TiMo2Al9 (space group Fmmm) was studied in r2SCAN, where its lowest optical phonon at the zone centre (negative if imaginary) equals 98.68 cm⁻¹.
Within vdW-DF3-opt2, CaN2Cl2 (space group C2/m) is found to have an electron effective mass of 2.08 m_e.
potassium tantalum oxide (KTaO3) (space group Pm-3m) (+1.5% biaxial strain in the (110) plane, other dimensions held) was studied in PET-MAD-S 1.6 (machine-learned potential), where its energy relative to the unstrained cell equals 7.549 meV/atom and its mean in-plane stress, positive in tension equals 6.179 GPa.
CuAu-ordered GaAlN2 (+3.38% shear strain between [100] and [001]) was studied in DD-r2SCANH, where its calculated smallest direct gap equals 4.700 eV.
Within PBEsol, Cs2Cd2SSe2 (space group C2/m) is found to have a lowest optical phonon at the zone centre (negative if imaginary) of 26.34 cm⁻¹, a mean electronic relative permittivity of 5.363 and a long-wavelength refractive index (mean over directions) of 2.316.
Within optPBE-vdW, FeMnO3 (space group R-3) is found to have a volume of 10 Å³/atom.
Within r2SCAN+D4, SrZnAl2O5 (space group C2) is found to have a formation energy of -2.8 eV/atom.
Zn2OCl2 (space group P-3m1) was studied in TASK (remark: doubtful), where its hole mass (harmonic mean over directions) equals 1.148 m_e.
Within HSE06, K2Pd3Se4 (space group Fmmm) is found to have a calculated smallest direct gap of 1.802 eV.
Within PBEsol, Zn5STe4 (space group I-4m2) is found to have a volume of 26 Å³/atom.
Al2AsSb (space group I-42d) was studied in r2SCAN, where its formation energy equals -0.4 eV/atom.
CdBeZn2O4 (space group I-42m) was studied in PBEsol, where its hole mass (harmonic mean over directions) equals 0.597 m_e, its shear modulus (Hill average) equals 48.42 GPa, its Young's modulus (Hill average) equals 130.8 GPa, its elastic constant C11 equals 211.0 GPa and its elastic constant C12 equals 135.2 GPa.
Mo2W2Se3S5 (space group Cm) was studied in vdW-DF2, where its volume equals 21 Å³/atom.
Within PBEsol, SrLaAgIn (space group F-43m) (remark: without LO-TO splitting) is found to have a highest zone-center phonon of 124 cm-1.
Within PBEsol, BaCaSn2O6 (space group Imm2) (remark: doubtful) is found to have a hole mass (harmonic mean over directions) of 2.143 m_e.
Within GFN1-xTB (tight binding), diamond cubic elemental tin (-2.4% biaxial strain in the (001) plane) is found to have a volume of 34 Å³/atom. Experimentally, unstrained Sn (Fd-3m) has a volume of 34.19 Å³/atom (diffraction).
Within PET-OMat-S (machine-learned potential), chalcopyrite CuInSe2 (space group I-42d) (at 2 GPa) is found to have a mean lattice thermal conductivity at 300 K of 5.747 W/(m K), a lattice thermal conductivity across the c axis at 300 K of 5.676 W/(m K), a lattice thermal conductivity along the c axis at 300 K of 5.888 W/(m K) and a mean lattice thermal conductivity at 300 K with a single isotope of each element of 5.787 W/(m K). In experiments on CuInSe2 (chalcopyrite, I-42d) at ambient pressure, the thermal conductivity is 3.7 W/(m K) (300 K) and the thermal conductivity is 0.086 W/(cm K), or 8.6 W/(m K).
Within PET-MAD-S 1.6 (machine-learned potential), bcc columbium (+1.5% uniaxial strain along [001], other dimensions held) is found to have an energy relative to the unstrained cell of 1.668 meV/atom and a uniaxial stress, positive in tension of 2.022 GPa.
Within LDA, PtCo3Si4 (space group R3) is found to have a density of states within about 0.2 eV of the Fermi level of 0.436 states/eV per atom.
Ta2MoN3 (space group R32) (+2% uniaxial strain along [0001], other dimensions held) was studied in PET-MAD-S 1.6 (machine-learned potential), where its energy relative to the unstrained cell equals 6.763 meV/atom and its uniaxial stress, positive in tension equals 10.00 GPa.
Within r2SCAN, AgAlSeS (space group I212121) is found to have a mean distance from S to its 4 nearest neighbours of 2.415 Å.
Within optB86b-vdW, aluminum orthotantalate (AlTaO4) (space group C2/m) (remark: doubtful: it includes the strain energy of another functional's geometry) is found to have a formation energy of -3.2 eV/atom.
BaTi2Ir2 (space group I4/mmm) was studied in PET-OMat-S (machine-learned potential), where its lowest optical phonon at the zone centre (negative if imaginary) equals 92.22 cm⁻¹.
Nb5TiCN5 (space group P3m1) was studied in r2SCAN-L, where its density of states within about 0.4 eV of the Fermi level equals 0.434 states/eV per atom.